DFT results

HSE06 hybrid DFT predicts that the (10-10) surface of Zr3Co2Cu3 in P-62m (11.3 Å film) has a calculated E_gap of 0.00 eV.
vdW-DF3-opt2 predicts that the (11-20) surface of HgAs2 in P-3m1 (11.1 Å film) has a calculated E_gap of 0.00 eV.
LDA+SOC predicts that a P1 S1 U1(100) slab in P4/nmm (7.4 Å film) has a calculated E_gap of 0.00 eV. When bulk P1 S1 U1 (P4/nmm) is measured, the band gap is 0 eV (metallic, no gap).
optB86b-vdW predicts that Ag1 Al1 S1 Se1 in I2_12_12_1 has a calculated E_gap of 1.50 eV.
vdW-DF3-opt2 gives a (0001)-oriented surface of Ir-Rh-Cu compound IrRh3Cu3 in P6_3/m (4.3 Å film) a calculated E_gap of 0.00 eV.
HSE06 hybrid DFT gives a (100)-oriented surface of Fe-Ni-Ga compound Fe2NiGa in I4/mmm (6.9 Å film) a calculated E_gap of 0.00 eV.
r2SCAN meta-GGA gives a (110)-oriented surface of Mg-Sc-Hf compound Mg3Sc4Hf in P4/mmm (6.8 Å film) a calculated E_gap of 0.00 eV.
N12-SX predicts that the (10-11) surface of Sc6TeO12 in R-3 (11.8 Å film) has a calculated E_gap of 4.79 eV.
r2SCAN+SOC gives the niobium tungsten silicide Nb2WSi6 in C222 a calculated E_gap of 0.00 eV.
DFT-LDA gives a (10-11)-oriented surface of barium bismuth oxide BaBi2O6 in P-31m (3.7 Å film) a calculated E_gap of 0.88 eV. In the lab, bulk BaBi2O6 (P-31m) shows an optical gap of 1.93 eV (diffuse reflectance).
HSE06 hybrid DFT predicts that a (110)-oriented surface of barium strontium silicide BaSrSi in F-43m (10.9 Å film) has a calculated E_gap of 0.45 eV.
mBEEF gives a (10-10)-oriented surface of yttrium palladium aluminum silicide Y3PdAl3Si2 in P-62m (11.8 Å film) a calculated E_gap of 0.00 eV.
DFT (PBEsol) predicts that a (010)-oriented surface of Sr-Ag-In compound SrAg2In5 in Immm (12.2 Å film) has a calculated E_gap of 0.00 eV.
HSE06 hybrid DFT predicts that a (110)-oriented surface of Au-Sn-Bi compound Au4Sn2Bi3 in C2/m (7.9 Å film) has a calculated E_gap of 0.00 eV.
HSE06 hybrid DFT predicts that a Cd1 In1 P1 Se1(11-20) slab in R3m (4.2 Å film) has a calculated E_gap of 2.66 eV.
BLYP gives a (100)-oriented surface of Ta-Ir compound TaIr in Pmma (13.7 Å film) a calculated E_gap of 0.00 eV.